First-principles data

[HSE06 hybrid DFT] β′-molybdenum(VI) oxide [P21/c], at 4.5 gigapascals: theoretical band gap Eg = 3.1 eV; vs measured: MoO3 (orthorhombic alpha-MoO3, Pnma) at ambient pressure: band gap 3.2 eV
[HSE06+D3] Cl [Cmce], +1.5% uniaxial strain along [100] (remark: doubtful: the cell may not be fully relaxed): theoretical band gap Eg = 4.4 eV
[HSE06 hybrid DFT] ordered Cd0.2Zn0.8S0.4Se0.6 [I-4m2]: theoretical band gap Eg = 2.3 eV
[DSH] H2CdF4 [C2/m], at 7.5 gigapascals: theoretical band gap Eg = 10.5 eV
[r2SCAN meta-GGA] CaMgPb2P4 (calcium magnesium lead phosphide) [C2]: theoretical band gap Eg = 0.8 eV
[GGA-PBEsol] MnGa2Se4 [I-4], spins up-down-up-down: theoretical band gap Eg = 1.0 eV; vs measured: MnGa2Se4 (defective chalcopyrite, I-4): band gap 2.67 eV (single crystal, 0 K, temperature-dependent optical absorption)
[rMS-RPBEl] ordered Ba0.5Sr0.5HBr2 [P1], P1 atomic arrangement with 58% mixed pairs: theoretical band gap Eg = 5.4 eV
[SCAN+rVV10] HfMo2Se2Te4 [P3m1]: theoretical band gap Eg = 0.0 eV
[r2SCAN+D3(BJ)] OsAs6O12 [R-3]: theoretical band gap Eg = 0.0 eV
[RS-DDH] C2H6Cl5TaTe [Cmc21], at 2 gigapascals: theoretical band gap Eg = 3.4 eV
[GGA-PBEsol] Pb4CdTe5 [C2/m], at 4.5 GPa: theoretical band gap Eg = 0.0 eV
[DD-RSH-CAM] C7H10O5 [P21], at 1 GPa: theoretical band gap Eg = 9.5 eV
[HSEsol] nickel(II) oxide (NiO) [Fm-3m], under biaxial strain of +1.6% in the (001) plane, other dimensions fixed (remark: not the ground state): theoretical band gap Eg = 2.8 eV; vs measured: unstrained NiO (rock salt, Fm-3m): band gap 3.7 eV
[MVS] SnPtS4 (tin platinum sulfide) [P-4m2]: theoretical band gap Eg = 2.0 eV
[evGW0@r2SCAN] Pb2CdSn2S5 (lead cadmium tin sulfide) [R3m]: theoretical band gap Eg = 0.5 eV
[PBEsol+D3] selenium (Se) [C2/c]: theoretical band gap Eg = 0.4 eV; vs measured: Se (hexagonal, P3121): band gap 1.74 eV (300 K, direct)
[LAK] Cd2STe [Amm2]: theoretical band gap Eg = 0.0 eV
[mBEEF] Pt-Ni-Zn compound Pt3Ni3Zn2 [Pmmm]: theoretical band gap Eg = 0.0 eV
[HSE06 hybrid DFT] ordered Ba0.5Sr0.5Bi2O6 [C2/m], (001) biaxial strain, ε = +1.6%: theoretical band gap Eg = 2.7 eV
[PBE0] γ-MgH2 [Pbcn], +1.6% uniaxial strain along [010]: theoretical band gap Eg = 5.6 eV
[HSE06 hybrid DFT] Cd4S3Te [Pm]: theoretical band gap Eg = 1.3 eV
[rev-vdW-DF2] BiSbP2Te6 [Cm], -4.5% biaxial strain in the (100) plane: theoretical band gap Eg = 0.0 eV
[GW (G₀W₀@r2SCAN)] chalcopyrite zinc silicon phosphide [I-42d], (110) biaxial strain, ε = -2.4%: theoretical band gap Eg = 1.7 eV; vs measured: unstrained ZnSiP2 (chalcopyrite, I-42d): band gap 2.07 eV
[MS0] Pt-Cu-Zn compound Pt5CuZn4 [P4/mmm]: theoretical band gap Eg = 0.0 eV